Calculated properties

Ca<sub>4</sub>Rh<sub>6</sub>TlP<sub>6</sub> (Im-3m) by PBEsol, at 300 K with vibrations => PBEsol volume at 300 K including vibrational effects 17.23 Å³ per atom
RuC (F-43m) by PBEsol, at 300 K with vibrations => PBEsol volume at 300 K including vibrational effects 11.52 Å³ per atom
GaAl<sub>4</sub>GeSb<sub>4</sub> (I-4) by PBEsol, at 300 K with vibrations => PBEsol volume at 300 K including vibrational effects 28.00 Å³ per atom
NbSb2 (C2/m) by PBEsol, at 300 K with vibrations => PBEsol volume at 300 K including vibrational effects 22.34 Å³ per atom; vs experimental value: volume = 22.25 Å³/atom (130 K, diffraction)
BaPd2Cd4 (P42/mnm) by PBEsol, at 300 K with vibrations => PBEsol volume at 300 K including vibrational effects 22.23 Å³ per atom
hexagonal ZrP (P63/mmc) by PBEsol, at 300 K with vibrations => PBEsol volume at 300 K including vibrational effects 18.27 Å³ per atom; vs experimental value: ZrP (Fm-3m): volume = 18.30 Å³/atom (diffraction)
Ti2AlB2 (Cmmm) by PBEsol, at 300 K with vibrations => PBEsol volume at 300 K including vibrational effects 11.28 Å³ per atom
orthorhombic NiGe by PBEsol, at 300 K with vibrations => PBEsol volume at 300 K including vibrational effects 13.26 Å³ per atom; vs experimental value: volume = 13.40 Å³/atom (diffraction)
ZrBeSi (I4<sub>1</sub>md) by PBEsol, at 300 K with vibrations => PBEsol volume at 300 K including vibrational effects 14.44 Å³ per atom
Zr<sub>5</sub>Pb<sub>3</sub>As (P6<sub>3</sub>/mcm) by PBEsol, at 300 K with vibrations => PBEsol volume at 300 K including vibrational effects 21.79 Å³ per atom
DyThN2 (R-3m) by PBEsol, at 300 K with vibrations => PBEsol volume at 300 K including vibrational effects 15.74 Å³ per atom
Nb<sub>5</sub>B<sub>3</sub>C (Cmcm) by PBEsol, at 300 K with vibrations => PBEsol volume at 300 K including vibrational effects 12.16 Å³ per atom
MgS (F-43m) by PBEsol, at 300 K with vibrations => PBEsol volume at 300 K including vibrational effects 22.75 Å³ per atom; vs experimental value: MgS (Fm-3m): volume = 17.61 Å³/atom (diffraction)
CaPt<sub>4</sub>Ge<sub>12</sub> (Im-3) by PBEsol, at 300 K with vibrations => PBEsol volume at 300 K including vibrational effects 19.04 Å³ per atom
Mg2Rh (I4/mmm) by PBEsol, at 300 K with vibrations => PBEsol volume at 300 K including vibrational effects 17.01 Å³ per atom
Rh<sub>2</sub>P (Fm-3m) by PBEsol, at 300 K with vibrations => PBEsol volume at 300 K including vibrational effects 13.85 Å³ per atom; vs experimental value: volume = 13.90 Å³/atom (diffraction)
YNiC (P4<sub>2</sub>/mmc) by PBEsol, at 300 K with vibrations => PBEsol volume at 300 K including vibrational effects 14.89 Å³ per atom
YThCTe (R3m) by PBEsol, at 300 K with vibrations => PBEsol volume at 300 K including vibrational effects 23.05 Å³ per atom
rock-salt ZrB (Fm-3m) by PBEsol, at 300 K with vibrations => PBEsol volume at 300 K including vibrational effects 14.49 Å³ per atom
Mg<sub>3</sub>Ru<sub>2</sub> (P4<sub>1</sub>32) by PBEsol, at 300 K with vibrations => PBEsol volume at 300 K including vibrational effects 16.50 Å³ per atom; vs experimental value: volume = 16.68 Å³/atom (293 K, diffraction)
Sc<sub>3</sub>InO (Pm-3m) by PBEsol, at 300 K with vibrations => PBEsol volume at 300 K including vibrational effects 17.18 Å³ per atom
NaMgSb (P4/nmm) by PBEsol, at 300 K with vibrations => PBEsol volume at 300 K including vibrational effects 27.71 Å³ per atom; vs experimental value: volume = 27.57 Å³/atom (diffraction)
ErCuP2 (Pnma) by PBEsol, at 300 K with vibrations => PBEsol volume at 300 K including vibrational effects 16.17 Å³ per atom
ZrTaN2 (P63/mmc) by PBEsol, at 300 K with vibrations => PBEsol volume at 300 K including vibrational effects 11.13 Å³ per atom